triclinic Li3Fe2O5 [P-1] by r²SCAN+U → volume 8.6 Å³ per atom
monoclinic FeAlRh2O6 [Cm] by r²SCAN+U → volume 10.9 Å³ per atom
pyrochlore Tl2Nb2O7 (210) surface by DFT-r2SCAN (remark: perhaps lowered by a distortion) → surface energy 0.69 J/m²
rhombohedral Ta6Co6Si [R-3m] by DFT-r2SCAN → density 13.96 g/cm³, energy above competing phases 41 meV/atom, cohesive energy 6.49 eV/atom, states at Fermi level 0.81 per eV per atom
rhombohedral K3Cu3P2 [R-3m] by optB86b-vdW → formation energy -0.38 eV per atom
monoclinic ZnMo2O7 [C2/c] by DFT-r2SCAN → bulk modulus 89 GPa
monoclinic PbCd3O2(OH)4F2 [P2/m] by G0W0 from HSE06 → least direct gap by G0W0 from HSE06 3.01 eV, excess of the least direct gap over the band gap by G0W0 from HSE06 0.00 eV
tetragonal Co3Pd5 [P4/mmm] by DFT-r2SCAN → formation energy 0.00 eV per atom
KAl2SbO6 [Pna21] by DFT-r2SCAN → volume 12.7 Å³ per atom
orthorhombic Mn3Fe [Immm] by DFT-r2SCAN → volume 12.6 Å³ per atom
monoclinic PtIn2GeS5 [P21/m], treated as non-magnetic by r²SCAN+rVV10 → calculated band gap 0.91 eV
orthorhombic KFeO2 [Pna21] by r²SCAN+U → bulk modulus 38 GPa
orthorhombic FeAlSi [Fdd2] by DFT-r2SCAN → net magnetic moment 0.33 μB per atom
tetragonal VTc2O6 [P42/mnm] by r²SCAN+U → volume 10.6 Å³ per atom
tetragonal Be4P2Te [I-4m2] by r²SCAN+rVV10 → density 3.45 g/cm³, energy above competing phases 53 meV/atom, cohesive energy 3.91 eV/atom
boron subarsenide (B6As) by DFT-HSE06 → calculated least direct gap 3.58 eV [measured: B6As (R-3m): smallest direct gap = 3.46 eV (film, room-temperature spectroscopic ellipsometry)]
monoclinic NaSr4Ru3O12 [P21/c] by DFT-HSE06 → calculated band gap 1.26 eV
Mn3BC [Cmcm], double counting: fixed, bands: r2scan, kelvin: 600 by r²SCAN+DMFT at 600 K with a fixed double counting → magnetic ions' share of the states at the poorer edge of the gap by DMFT, taken as 0 if there is no gap or a wide band sets it 0.00 %
NiMnS2 [R-3m] by r²SCAN+rVV10 → volume 15.3 Å³ per atom
trigonal Cr2Si [P31m] by DFT-r2SCAN → density 5.53 g/cm³, energy above competing phases 83 meV/atom, cohesive energy 3.99 eV/atom, states at Fermi level 0.48 per eV per atom
orthorhombic CuSiO3 [Pnma] by r²SCAN+U+rVV10 → formation energy -2.10 eV per atom
FrK2As [Fm-3m], (100) surface by DFT-r2SCAN (remark: may be polar) → surface energy 0.44 J/m²
orthorhombic HfTa2Sn3 [Cmmm] by DFT-r2SCAN → formation energy -0.13 eV per atom
trigonal FeIn2Te4 [P-3m1] by r²SCAN+rVV10 → shear modulus 14 GPa, Young's modulus 36 GPa
orthorhombic Ta2WMn5Al [Imma], double counting: fixed, bands: r2scan, kelvin: 600 by r²SCAN+DMFT at 600 K with a fixed double counting → magnetic ions' share of the states at the poorer edge of the gap by DMFT, taken as 0 if there is no gap or a wide band sets it 0.00 %
Ce6Fe2Ga [Immm] by DFT-r2SCAN → density 7.15 g/cm³, energy above competing phases 137 meV/atom, cohesive energy 4.01 eV/atom, states at Fermi level 1.14 per eV per atom
monoclinic MgAl2TiO6 [P21/c] by DFT-r2SCAN → density 3.56 g/cm³, energy above competing phases 49 meV/atom, cohesive energy 6.29 eV/atom
B2 FeRh [Pm-3m] by DFT-r2SCAN → calculated band gap 0.00 eV
cubic Ti2VMn (221) surface [Fm-3m] by DFT-r2SCAN → work function 3.50 eV
tetragonal Ac4NiMn3O12 [P4/mnc] by r²SCAN+U → formation energy -2.93 eV per atom
orthorhombic Mg2NbN3 (130) surface [Imm2] by DFT-r2SCAN → surface energy 1.23 J/m²
hexagonal ScBeCCl [P63mc] by DFT-r2SCAN → formation energy -1.02 eV per atom